First-principles data

Formula & Space group & System & observed & Method & Remark & Result \\
\hline
MgAl$_{2}$SiO$_{6}$ & P$\bar{6}$m2 & at 3 GPa & - & revPBE & - & atomic volume 10 A^3/atom \\
MnSe & R$\bar{3}$m & - & MnSe (P63mc): volume = 24.70 Å³/atom (diffraction) & BLYP & - & atomic volume 21 A^3/atom \\
TiHf$_{2}$NbO$_{8}$ & Pmmm & -1.2% biaxial strain in the (100) plane & - & PBEsol & - & length of lattice vector a 3.140 Å; lattice constant b 6.632 Å; c-axis length 6.662 Å; volumetric mass density 7.490 g/cm^3; ⟨d$_{NN}$⟩ 2.008 Å; shortest center-to-vertex distance in the Hf coordination polyhedron 2.024 Å \\
Fe$_{6}$TeSe$_{5}$ & R3 & at 2 GPa & - & RPBE & doubtful: the gap is so narrow that the bands may be crossed or inverted & theoretical E$_{gap}$ 0.1 eV \\
MgBr$_{2}$ & R$\bar{3}$m & on the lattice of MgCl2 & - & PET-MAD-S 1.6+D3(BJ) (machine-learned potential) & - & Hill-averaged shear modulus G$_{H}$ 28.24 GPa; Hill-averaged Young's modulus 73.39 GPa; elastic modulus C$_{11}$ 112.3 GPa; elastic modulus C$_{12}$ 41.24 GPa; elastic modulus C$_{13}$ 36.58 GPa; elastic modulus C$_{33}$ 97.37 GPa \\
TiTaRu$_{2}$ & P4/mmm & -0.5% biaxial strain in the (001) plane & - & r2SCAN & - & length of lattice vector a 3.079 Å; c-axis length 6.340 Å; volumetric mass density 11.90 g/cm^3; ⟨d$_{NN}$⟩ 2.677 Å; shortest center-to-vertex distance in the Ru coordination polyhedron 2.659 Å; distance from Ru to its farthest first-shell neighbor 3.287 Å \\
YNi$_{2}$P$_{2}$C & I4/mmm & - & - & PBE & - & DOS near E$_{F}$ (about ±0.2 eV) 0.509 states/eV per atom; ħω_p (directional average) 4.430 eV; unscreened plasma energy in the basal plane 4.596 eV; c-axis Drude plasma frequency 4.079 eV; ⟨ρλ⟩ (orientational average) 11.77 10⁻¹⁶ Ω m²; resistivity–mean free path product in the basal plane 11.53 10⁻¹⁶ Ω m² \\
beta-Co & - & -1.5% uniaxial strain along [110], other dimensions held & unstrained Co (fcc, Fm-3m): saturation moment per atom = 1.7 μB (bulk phase value) & PW91 & - & total magnetic moment per atom 1.6 μ_B/atom \\
HfTe$_{2}$ & P$\bar{3}$m1 & +2.4% uniaxial strain along [0001], other dimensions held & - & PBE+D3(BJ) & - & lowest Γ-point phonon frequency excluding acoustic modes (imaginary reported as negative) 99.78 cm^-1 \\
CrO & P42/mmc & +1.6% biaxial strain in the (001) plane, other dimensions held & - & SCAN & - & total magnetic moment per atom 0.0 μ_B/atom \\
Fe2Co3Ag3 & P4mm & +2.4% uniaxial strain along [100], other dimensions held & - & PBE & - & ⟨d$_{NN}$⟩ 2.541 Å; shortest center-to-vertex distance in the Co coordination polyhedron 2.402 Å; distance from Co to its farthest first-shell neighbor 2.794 Å \\
Mg$_{2}$SnSiN$_{4}$ & I$\bar{4}$ & +1.5% biaxial strain in the (100) plane & - & PBE & - & E(ε) − E(0) 3.508 meV atom⁻¹; average in-plane stress (σ$_{xx}$ + σ$_{yy}$)/2 (tensile > 0) 3.026 GPa \\
In$_{4}$Ga$_{3}$AlN$_{8}$ & P$\bar{4}$ & - & - & GFN1-xTB (tight binding) & without LO-TO splitting & maximum zone-center phonon frequency (no LO-TO splitting) 494 cm^-1 \\
Ag2CuSn & P3m1 & at 7.5 GPa & - & WC & doubtful & average Fermi velocity 9.381 10⁵ m/s \\
Ag2Cu3NiSn2 & Amm2 & -2% biaxial strain in the (001) plane & - & PBEsol & - & distance from Ni to its farthest first-shell neighbor 3.055 Å; strain perpendicular to the (001) plane 2.776 % \\
PtPd2NiSi4 & Pm & +1.5% biaxial strain in the (001) plane & - & SevenNet-l3i5 (machine-learned potential) & - & E(ε) − E(0) 2.991 meV atom⁻¹; average in-plane stress (σ$_{xx}$ + σ$_{yy}$)/2 (tensile > 0) 2.185 GPa \\
Sc$_{2}$InAl$_{3}$Mg$_{3}$O$_{12}$ & Cm & - & - & r2SCAN & - & length of lattice vector a 5.639 Å; lattice constant b 9.768 Å; c-axis length 8.522 Å; volumetric mass density 3.994 g/cm^3; ⟨d$_{NN}$⟩ 1.930 Å; lattice angle β of the conventional cell 102.7 deg \\
In$_{2}$GaAs$_{3}$ & I$\bar{4}$m2 & - & - & PBE & doubtful & Hill-averaged shear modulus G$_{H}$ 27.27 GPa; Hill-averaged Young's modulus 69.58 GPa; elastic modulus C$_{11}$ 90.74 GPa; elastic modulus C$_{12}$ 24.94 GPa; elastic modulus C$_{13}$ 38.71 GPa; elastic modulus C$_{33}$ 79.43 GPa \\
CoPtNi6 & Fm-3m & - & - & WC & - & total magnetic moment per atom 0.7 μ_B/atom \\
SrGa2As2 & P21/c & -3% biaxial strain in the (001) plane & - & PBEsol & doubtful: the k-points may have missed a band edge, or a crossing of bands & directionally averaged hole effective mass (harmonic mean) 0.712 m_e \\
AlIn3PAs3 & Pm & at 1.5 GPa & - & LAK & doubtful & directionally averaged hole effective mass (harmonic mean) 0.194 m_e \\
zinc blende MgO & - & - & - & MACE-MPA-0 (machine-learned potential) & - & energy relative to the R$\bar{3}$m phase 38.70 meV atom⁻¹ \\
SnGe2 & P6/mmm & - & - & LDA & - & incompressibility 68 GPa \\
Au & Im$\bar{3}$m & - & - & PBE & doubtful & DOS near E$_{F}$ (about ±0.2 eV) 0.291 states/eV per atom \\